First-principles data

[vdW-DF-cx] TaW [Cmmm], (010) surface, 6.9 Å thick film: work function Φ = 4.5 eV
[PBE] TiWRh2 [P4/mmm], (110) surface, 5.9 Å thick film: work function Φ = 4.3 eV
[PBEsol] TiTaSi2 [Immm], (100) surface, 7.1 Å thick film: work function Φ = 4.2 eV
[LDA] NbSiAs [P4/nmm], (100) surface, 8.7 Å thick film: work function Φ = 4.8 eV
[PW91] Ru2CuAl [Pmn2_1], (100) surface, 4.3 Å thick film: work function Φ = 4.8 eV
[vdW-DF-cx] VSe2 [P-3m1], sheet, 2 layers: work function Φ = 5.1 eV; vs experiment: VSe2 (P-3m1): work function = 5 eV (film, 1 layer, 300 K, synchrotron photoemission)
[PBE] TiW4 [R-3m], (0001) surface, 9.2 Å thick film: work function Φ = 4.2 eV
[LDA] MgAl2Si2 [P-3m1], (11-20) surface, 8.1 Å thick film: work function Φ = 4.4 eV
[RPBE] VO2 (vanadium dioxide), (100) film, thickness of about 9 Å, with substitution of the outermost O by Se: work function Φ = 5.1 eV
[PBE] TaVP2 [Imm2], (100) surface, 8.1 Å thick film: work function Φ = 4.7 eV
[PBEsol] MnNiSeTe [P3m1], (11-20) surface, 7.8 Å thick film (remark: doubtful): work function Φ = 4.8 eV
[PBE] PtCoOSe [R3m], (11-20) surface, 4.7 Å thick film: work function Φ = 5.0 eV
[PW91] WC-type niobium mononitride [P-6m2], (11-20) surface, 5.9 Å thick film: work function Φ = 4.0 eV; vs experiment: NbN (phase not stated): work function = 3.92 eV
[r2SCAN+SOC] TiHfCN [R3m], (11-20) surface, 9.5 Å thick film: work function Φ = 3.2 eV
[r2SCAN+D3(BJ)] MgAg [Pm-3m], (110) surface, 11.4 Å thick film: work function Φ = 4.1 eV
[r2SCAN] graphite (carbon) [P6_3/mmc], sheet, 5-layer: work function Φ = 4.3 eV; vs experiment: C (graphene monolayer, P63/mmc): work function = 4.4 eV (monolayer, UPS)
[r2SCAN] Pd2GeSi [Pmn2_1], (100) surface, 3.5 Å thick film: work function Φ = 4.8 eV
[PBE] Sr4As2O, (100) film, about 7 Å thick (on the ordered crystal's own axes), with Ba for the outermost Sr: work function Φ = 2.6 eV
[rev-vdW-DF2] Ge5C3 [Cm], (010) surface, 8.4 Å thick film: work function Φ = 4.5 eV
[PBEsol] CoFe, (001) film, film thickness ~8 Å, {110}-oriented with respect to the parent cubic axes, Ru in place of the outermost Fe: work function Φ = 5.0 eV
[LDA] TaMnIrAl [F-43m], (110) surface, 8.5 Å film (remark: doubtful): work function Φ = 4.9 eV
[PW91] NbC (niobium monocarbide), (001) film, thickness of about 9 Å, with substitution of the outermost Nb by Zr: work function Φ = 3.4 eV
[PBEsol] Nb2AsP [Imm2], (010) surface, 5.1 Å film: work function Φ = 4.5 eV
[r2SCAN] ZrMo2N3 [Cmc2_1], (010) surface, 15.0 Å thick film: work function Φ = 3.9 eV